{"formula": "Co5NiCu4", "sg": "P3m1", "xc": "PBEsol", "length of lattice vector a [Å]": 2.464, "cell parameter along the c axis [Å]": 20.46, "crystallographic density D_x [g/cc]": 9.377, "average nearest-neighbor distance ⟨d_NN⟩ [Å]": 2.448}
{"formula": "HfTi2Se6", "sg": "C2/m", "case": "biaxial ε_∥ = -0.8%, (001) plane", "xc": "r2SCAN", "length of lattice vector a [Å]": 12.53, "lattice constant b [Å]": 4.851, "cell parameter along the c axis [Å]": 8.323, "crystallographic density D_x [g/cc]": 5.722, "average nearest-neighbor distance ⟨d_NN⟩ [Å]": 2.540, "shortest Ti nearest-neighbour distance [Å]": 2.524}
{"formula": "Ti4NbCo5", "sg": "P4/mmm", "xc": "PBEsol", "length of lattice vector a [Å]": 2.873, "cell parameter along the c axis [Å]": 15.46, "crystallographic density D_x [g/cc]": 7.535, "average nearest-neighbor distance ⟨d_NN⟩ [Å]": 2.517, "shortest Ti nearest-neighbour distance [Å]": 2.451, "longest Ti–neighbour distance in the first coordination sphere [Å]": 3.032}
{"formula": "GdNiO2", "sg": "P4/mmm", "xc": "PBEsol", "length of lattice vector a [Å]": 3.816, "cell parameter along the c axis [Å]": 3.161, "crystallographic density D_x [g/cc]": 8.946, "average nearest-neighbor distance ⟨d_NN⟩ [Å]": 2.050, "shortest Ni nearest-neighbour distance [Å]": 1.908, "longest Ni–neighbour distance in the first coordination sphere [Å]": 1.908}
{"formula": "Fe7Pb7F34", "sg": "C2/m", "xc": "HSE06", "remark": "not the ground state", "length of lattice vector a [Å]": 16.38, "lattice constant b [Å]": 11.33, "cell parameter along the c axis [Å]": 7.794, "crystallographic density D_x [g/cc]": 5.860, "average nearest-neighbor distance ⟨d_NN⟩ [Å]": 2.010, "conventional-cell β [°]": 103.0, "expt.": "a = 16.375, b = 11.233, c = 7.615 Å (diffraction structure determination, on the paper's own axes)"}
{"formula": "BaSr3Pt4Te4", "sg": "C2/m", "case": "-0.5% [010] uniaxial strain", "xc": "r2SCAN", "length of lattice vector a [Å]": 19.43, "lattice constant b [Å]": 4.598, "cell parameter along the c axis [Å]": 8.025, "crystallographic density D_x [g/cc]": 8.598, "average nearest-neighbor distance ⟨d_NN⟩ [Å]": 2.917, "shortest Ba nearest-neighbour distance [Å]": 3.497}
{"formula": "PtZrSe3Te", "sg": "Pm", "case": "+0.75% uniaxial strain along [001]", "xc": "r2SCAN+rVV10", "length of lattice vector a [Å]": 6.145, "lattice constant b [Å]": 3.786, "cell parameter along the c axis [Å]": 6.318, "crystallographic density D_x [g/cc]": 7.352, "average nearest-neighbor distance ⟨d_NN⟩ [Å]": 2.587, "shortest Pt nearest-neighbour distance [Å]": 2.530}
{"formula": "Na3Ba3P2Bi", "sg": "P-62m", "case": "pressure: 3 GPa", "xc": "HSE06", "length of lattice vector a [Å]": 7.910, "cell parameter along the c axis [Å]": 4.723, "crystallographic density D_x [g/cc]": 4.879, "average nearest-neighbor distance ⟨d_NN⟩ [Å]": 3.117, "average of the 9 shortest interatomic distances from the P site [Å]": 3.214}
{"formula": "Pb2Zn2SeTe3", "sg": "P-4m2", "xc": "r2SCAN", "length of lattice vector a [Å]": 4.406, "cell parameter along the c axis [Å]": 14.29, "crystallographic density D_x [g/cc]": 6.026, "average nearest-neighbor distance ⟨d_NN⟩ [Å]": 2.781, "shortest Te nearest-neighbour distance [Å]": 2.657, "longest Te–neighbour distance in the first coordination sphere [Å]": 3.104}
{"formula": "In3Al2P5", "sg": "R-3m", "xc": "r2SCAN", "length of lattice vector a [Å]": 3.760, "cell parameter along the c axis [Å]": 46.16, "crystallographic density D_x [g/cc]": 4.877, "average nearest-neighbor distance ⟨d_NN⟩ [Å]": 2.621}
{"formula": "Nb4Mo", "sg": "I4/m", "xc": "r2SCAN", "length of lattice vector a [Å]": 7.337, "cell parameter along the c axis [Å]": 3.245, "crystallographic density D_x [g/cc]": 8.889, "average nearest-neighbor distance ⟨d_NN⟩ [Å]": 2.787}
{"formula": "Ru3Co2Al5", "sg": "R-3m", "case": "pressure: 12 GPa", "xc": "r2SCAN", "length of lattice vector a [Å]": 4.067, "cell parameter along the c axis [Å]": 24.94, "crystallographic density D_x [g/cc]": 7.752, "average nearest-neighbor distance ⟨d_NN⟩ [Å]": 2.469, "shortest Co nearest-neighbour distance [Å]": 2.464, "longest Co–neighbour distance in the first coordination sphere [Å]": 2.517}
{"formula": "Ru2Ir3Co", "sg": "Amm2", "case": "-1% [100] uniaxial strain", "xc": "PBEsol", "length of lattice vector a [Å]": 4.216, "lattice constant b [Å]": 2.701, "cell parameter along the c axis [Å]": 13.92, "crystallographic density D_x [g/cc]": 17.55, "average nearest-neighbor distance ⟨d_NN⟩ [Å]": 2.596, "shortest Ir nearest-neighbour distance [Å]": 2.560}
{"formula": "ε-Cu3Sn", "sg": "Pmmn", "xc": "r2SCAN", "length of lattice vector a [Å]": 4.282, "lattice constant b [Å]": 5.474, "cell parameter along the c axis [Å]": 4.800, "crystallographic density D_x [g/cc]": 9.130, "average nearest-neighbor distance ⟨d_NN⟩ [Å]": 2.612, "shortest Cu nearest-neighbour distance [Å]": 2.581, "expt.": "a = 4.32, b = 5.49, c = 4.74 Å (diffraction, on the paper's own axes), density 8.9 g/cm³ (orthorhombic Cu3Ti type)"}
{"formula": "NiPtBi2O8", "sg": "P2/m", "xc": "PBEsol", "length of lattice vector a [Å]": 4.657, "lattice constant b [Å]": 6.617, "cell parameter along the c axis [Å]": 4.718, "crystallographic density D_x [g/cc]": 9.135, "average nearest-neighbor distance ⟨d_NN⟩ [Å]": 1.993, "conventional-cell β [°]": 90.71}
{"formula": "LaLuCu2O6", "sg": "R32", "xc": "r2SCAN", "length of lattice vector a [Å]": 5.449, "cell parameter along the c axis [Å]": 12.84, "crystallographic density D_x [g/cc]": 8.101, "average nearest-neighbor distance ⟨d_NN⟩ [Å]": 2.018}
{"formula": "In2CoNiSn2", "sg": "R3m", "case": "biaxial ε_∥ = +0.8%, (11-20) plane", "xc": "r2SCAN", "length of lattice vector a [Å]": 4.368, "cell parameter along the c axis [Å]": 21.51, "crystallographic density D_x [g/cc]": 8.258, "average nearest-neighbor distance ⟨d_NN⟩ [Å]": 2.660, "shortest Ni nearest-neighbour distance [Å]": 2.671, "longest Ni–neighbour distance in the first coordination sphere [Å]": 2.713}
{"formula": "HfMoSn2S8", "sg": "C2/m", "xc": "r2SCAN", "length of lattice vector a [Å]": 12.61, "lattice constant b [Å]": 7.415, "cell parameter along the c axis [Å]": 7.077, "crystallographic density D_x [g/cc]": 4.616, "average nearest-neighbor distance ⟨d_NN⟩ [Å]": 2.484, "conventional-cell β [°]": 123.3}
{"formula": "YCuSi", "sg": "P4/nmm", "xc": "r2SCAN", "length of lattice vector a [Å]": 4.086, "cell parameter along the c axis [Å]": 6.587, "crystallographic density D_x [g/cc]": 5.451, "average nearest-neighbor distance ⟨d_NN⟩ [Å]": 2.638, "shortest Si nearest-neighbour distance [Å]": 2.499, "longest Si–neighbour distance in the first coordination sphere [Å]": 2.499}
{"formula": "CrPt4", "sg": "P-1", "xc": "PBEsol", "length of lattice vector a [Å]": 3.859, "lattice constant b [Å]": 4.738, "cell parameter along the c axis [Å]": 4.742, "crystallographic density D_x [g/cc]": 19.10, "average nearest-neighbor distance ⟨d_NN⟩ [Å]": 2.708}
{"formula": "InAlPAs", "sg": "Cm", "xc": "r2SCAN", "length of lattice vector a [Å]": 13.55, "lattice constant b [Å]": 4.087, "cell parameter along the c axis [Å]": 7.083, "crystallographic density D_x [g/cc]": 4.259, "average nearest-neighbor distance ⟨d_NN⟩ [Å]": 2.437, "conventional-cell β [°]": 99.98}
{"formula": "SOCl2", "sg": "P21/c", "xc": "HSE06+D3", "length of lattice vector a [Å]": 9.087, "lattice constant b [Å]": 5.944, "cell parameter along the c axis [Å]": 7.863, "crystallographic density D_x [g/cc]": 1.888, "average nearest-neighbor distance ⟨d_NN⟩ [Å]": 1.744, "conventional-cell β [°]": 99.74}
{"formula": "Rh2Pt5", "sg": "C2/m", "case": "+1% [100] uniaxial strain", "xc": "r2SCAN", "length of lattice vector a [Å]": 8.815, "lattice constant b [Å]": 3.886, "cell parameter along the c axis [Å]": 6.165, "crystallographic density D_x [g/cc]": 18.77, "average nearest-neighbor distance ⟨d_NN⟩ [Å]": 2.730, "shortest Pt nearest-neighbour distance [Å]": 2.722}
{"formula": "ScSn2TaO6", "sg": "Fm-3m", "xc": "r2SCAN", "length of lattice vector a [Å]": 8.116, "crystallographic density D_x [g/cc]": 6.949, "average nearest-neighbor distance ⟨d_NN⟩ [Å]": 2.168}
{"formula": "NiWSe4", "sg": "P2/c", "case": "+0.75% [100] uniaxial strain", "xc": "r2SCAN", "length of lattice vector a [Å]": 5.473, "lattice constant b [Å]": 6.966, "cell parameter along the c axis [Å]": 6.066, "crystallographic density D_x [g/cc]": 8.023, "average nearest-neighbor distance ⟨d_NN⟩ [Å]": 2.422, "shortest Ni nearest-neighbour distance [Å]": 2.404}
{"formula": "Rb3K2AgSb2", "sg": "R-3m", "xc": "r2SCAN", "length of lattice vector a [Å]": 6.099, "cell parameter along the c axis [Å]": 29.30, "crystallographic density D_x [g/cc]": 3.621, "average nearest-neighbor distance ⟨d_NN⟩ [Å]": 3.295}
{"formula": "AsS", "sg": "C2/c", "case": "pressure: 3 GPa", "xc": "r2SCAN+D3(BJ)", "length of lattice vector a [Å]": 9.516, "lattice constant b [Å]": 8.752, "cell parameter along the c axis [Å]": 8.608, "crystallographic density D_x [g/cc]": 4.077, "average nearest-neighbor distance ⟨d_NN⟩ [Å]": 2.228, "expt.": "AsS (α, P21/c) at ambient pressure: density 3.5 g/cm³ (298 K); AsS (C2/c): a = 9.956, b = 9.308, c = 8.869 Å (single crystal, 298 K, single-crystal X-ray diffraction, on the paper's own axes)"}
{"formula": "Mg4CuPdGe2", "sg": "P-6m2", "case": "-1% uniaxial strain along [1-100]", "xc": "r2SCAN", "length of lattice vector a [Å]": 4.308, "cell parameter along the c axis [Å]": 8.706, "crystallographic density D_x [g/cc]": 4.855, "average nearest-neighbor distance ⟨d_NN⟩ [Å]": 2.673, "shortest Pd nearest-neighbour distance [Å]": 2.489, "longest Pd–neighbour distance in the first coordination sphere [Å]": 2.502}
{"formula": "In3Ga2As3Sb2", "sg": "Imm2", "case": "+1.5% [010] uniaxial strain", "xc": "r2SCAN", "length of lattice vector a [Å]": 4.321, "lattice constant b [Å]": 4.404, "cell parameter along the c axis [Å]": 30.32, "crystallographic density D_x [g/cc]": 5.480, "average nearest-neighbor distance ⟨d_NN⟩ [Å]": 2.621, "shortest Ga nearest-neighbour distance [Å]": 2.527}
{"formula": "Co3PdTe8", "sg": "C2/m", "xc": "r2SCAN", "length of lattice vector a [Å]": 11.14, "lattice constant b [Å]": 7.682, "cell parameter along the c axis [Å]": 8.640, "crystallographic density D_x [g/cc]": 7.590, "average nearest-neighbor distance ⟨d_NN⟩ [Å]": 2.557, "conventional-cell β [°]": 129.5}
{"formula": "LaInS2", "sg": "R-3m", "xc": "HSE06", "length of lattice vector a [Å]": 4.245, "cell parameter along the c axis [Å]": 22.33, "crystallographic density D_x [g/cc]": 4.542, "average nearest-neighbor distance ⟨d_NN⟩ [Å]": 2.992, "shortest S nearest-neighbour distance [Å]": 2.895, "longest S–neighbour distance in the first coordination sphere [Å]": 3.281}
{"formula": "Fe6Si", "sg": "R-3m", "case": "nonmagnetic calculation", "xc": "r2SCAN", "length of lattice vector a [Å]": 3.858, "cell parameter along the c axis [Å]": 16.71, "crystallographic density D_x [g/cc]": 8.402, "average nearest-neighbor distance ⟨d_NN⟩ [Å]": 2.298}